In experiments on PbTiO3 (P4mm), the volume is 12.67 Å³/atom (158 K, diffraction). Calculations on tetragonal PbTiO3 with PBEsol yield an average volume per atom of 12.7 Å³ per atom.

Calculations on tetragonal Y2MoO2 (No. 139) with PBEsol (remark: not the ground state) yield an elastic stiffness constant C33 of 97.62 GPa, an elastic stiffness constant C44 of 29.55 GPa, a highest spin moment of any atom of 3.232 μ_B, a Poisson's ratio (Voigt–Reuss–Hill average) of 0.306, a vL (polycrystal) of 4.846 km/s and a shear sound speed (polycrystalline) of 2.561 km/s.

With r2SCAN, we obtain for rhombohedral KHF2 (No. 166) an ε(0) of 5.0.

With sX-LDA, we obtain for stannite Cu2CdSiTe4 (-3% uniaxial strain parallel to [100]) a calculated smallest direct gap of 1.247 eV.